Calculated properties

formula & space group & functional & result & lab value \\
\hline
half-Heusler PdSnZr & - & DFT-r2SCAN & volume 21.4 Å³/atom & volume 21.05 Å³/atom (diffraction) \\
F$_{4}$O$_{2}$Ra$_{3}$ & P2$_{1}$/c & r²SCAN+rVV10 & density 7.13 g/cm³; cohesive energy 4.97 eV/atom & - \\
AlP$_{2}$ & Pa$\bar{3}$ & DFT-r2SCAN & formation energy -0.26 eV/atom & - \\
LiCuO2 & C2/m & DFT-r2SCAN & shear modulus 49 GPa; Young's modulus 124 GPa & - \\
sodium tantalum oxide & R$\bar{3}$ & DFT-r2SCAN & density 6.52 g/cm³; energy above competing phases 28 meV/atom; cohesive energy 6.38 eV/atom & NaTaO3 (Pnma): density 7.127 g/cm³ (single crystal) \\
NbS$_{4}$Ti & P2/m & DFT-r2SCAN & volume 20.2 Å³/atom & - \\
orthorhombic RbAlCl$_4$ & Pnma, no. 62 & DFT-r2SCAN & volume 30.6 Å³/atom & - \\
CaZrBi & P4/nmm & DFT-r2SCAN & density 6.75 g/cm³; energy above competing phases 7 meV/atom; cohesive energy 4.07 eV/atom; states at Fermi level 0.27 per eV per atom & - \\
CaF$_{2}$P$_{5}$Si$_{5}$ & R3m & r²SCAN+rVV10 & shear modulus 30 GPa; Young's modulus 74 GPa & - \\
Tl3Y2Br9 & P-3m1 & r²SCAN+rVV10 & formation energy -1.58 eV/atom & - \\
B$_{2}$CoV$_{2}$ & P4/mbm & DFT-r2SCAN & shear modulus 211.3 GPa; Young's modulus 504 GPa & - \\
calcium disulfide & P6$_{3}$/mmc & HSE06+D3 & calculated least direct gap 3.10 eV; density 2.15 g/cm³ & - \\
FeMnO$_{6}$Sb & P4$_{2}$nm & r²SCAN+rVV10 & calculated least direct gap 1.52 eV & - \\
lonsdaleite (carbon) & P6$_{3}$/mmc & r²SCANh & formation energy 0.12 eV/atom & C (diamond, Fd-3m): formation enthalpy 1.897 kJ/mol (298 K, from graphite) \\
As$_{2}$BaCuZn & Cccm & DFT-r2SCAN & formation energy -0.69 eV/atom & - \\
B$_{2}$Ba$_{3}$MoO$_{9}$ & Cm & DFT-r2SCAN & net magnetic moment 0.00 μB/atom & - \\